Simulation summary

According to PBEsol, ordered AlAs0.5Sb0.5 in P-4m2 (on the lattice of Ga2AsSb) has an average nearest-neighbor distance of 2.527 Å and a ⟨d_NN⟩ (Al site, 4-fold coordination) of 2.559 Å.
According to r²SCAN, half-Heusler TaFeSb has a hole eff. mass (directional harmonic avg.) of 0.922 mₑ, a G_VRH of 98.11 GPa, a VRH-averaged elastic modulus E of 251.0 GPa, an elastic tensor component C11 of 358.1 GPa and an elastic tensor component C12 of 104.9 GPa.
At the PBEsol level, orthorhombic sodium metatantalate in Pnma (at 8 GPa) shows a total (electronic + ionic) dielectric constant of 74.7. In experiments on NaTaO3 (Pnma) at ambient pressure, the static permittivity is 113.8 (polycrystal, microwave measurement at 3.52 GHz).
According to r²SCAN, a nanosheet of titanium(IV) selenide has a workfunction of 5.40 eV.